Calculated properties

HISS run on GeSn3Te3Se (space group Amm2) finished: V/N = 30.4 Å³ per atom
r2SCAN+rVV10 run on TaTe2H (space group R3m) finished: V/N = 20.8 Å³ per atom
r2SCAN run on TaCoNi intermetallic (space group Imma) finished: V/N = 12.5 Å³ per atom
LC-ωPBE run on RbK3Na2As2 (rubidium potassium sodium arsenide) (space group P3m1) finished: V/N = 32.5 Å³ per atom
r2SCAN run on stannous telluride (space group R3m) finished: V/N = 32.9 Å³ per atom [lab value: SnTe (Fm-3m): volume 31.11 Å³/atom (diffraction)]
PBEsol run on Co4SbAs3S4 (space group P1) finished: V/N = 14.4 Å³ per atom
r2SCAN run on Ti4RhPd intermetallic (space group P4/mmm) finished: V/N = 15.6 Å³ per atom
r2SCAN run on lanthanum orthotantalate (space group Cmc21), +1.5% biaxial strain parallel to (100) finished: V/N = 14.0 Å³ per atom [lab value: unstrained LaTaO4 (Cmc21): volume 13.70 Å³/atom (diffraction)]
SevenNet-0 (machine-learned potential) run on Al5P3BiSb (space group R3m) finished: V/N = 24.3 Å³ per atom
MACE-MPA-0 (machine-learned potential) run on A15 Nb3Ir, +0.5% biaxial strain parallel to (001) finished: V/N = 17.5 Å³ per atom [lab value: unstrained Nb3Ir (Pm-3n): volume 16.89 Å³/atom (diffraction)]
r2SCAN+D3(BJ) run on BiSbTe5 (space group Cm) finished: V/N = 37.7 Å³ per atom
r2SCAN run on Sc2GaN3 (scandium gallium nitride) (space group I4/mmm), -1% biaxial strain parallel to (001) finished: V/N = 10.7 Å³ per atom
HSE06 run on Au3Ag intermetallic (space group P-6m2) finished: V/N = 17.6 Å³ per atom
r2SCAN run on Cd2Hg3Te5 (space group R3m) finished: V/N = 35.4 Å³ per atom
BEEF-vdW run on In3AlSb2As2 (space group R3m), +1.2% biaxial strain parallel to (0001) finished: V/N = 32.5 Å³ per atom
r2SCAN run on lutetium orthoniobate (space group I41/amd), external pressure of 6 GPa finished: V/N = 13.5 Å³ per atom
r2SCAN run on AuCu intermetallic (space group C2/m) finished: V/N = 14.5 Å³ per atom [lab value: AuCu (P4/mmm): volume 14.39 Å³/atom (diffraction)]
PBEsol run on CuZn3Te4 (copper zinc telluride) (space group P-43m) finished: V/N = 26.8 Å³ per atom
r2SCAN run on yttrium orthotantalate (space group Cmc21) finished: V/N = 13.1 Å³ per atom [lab value: YTaO4 (P2/c): volume 12.21 Å³/atom (diffraction)]
r2SCAN run on ZrTa2Rh9 intermetallic (space group P-3m1) finished: V/N = 14.7 Å³ per atom
SevenNet-0 (machine-learned potential) run on Ag2AuIn (space group P4/mmm) finished: V/N = 18.9 Å³ per atom
r2SCAN+D3(BJ) run on lithium hexachlorohafnate (space group R-3) finished: V/N = 22.2 Å³ per atom
optPBE-vdW run on Ba4Tl3InAs4 (space group Cm) finished: V/N = 35.1 Å³ per atom
optB86b-vdW run on Cd2HgZn3S6 (space group P3m1) finished: V/N = 22.6 Å³ per atom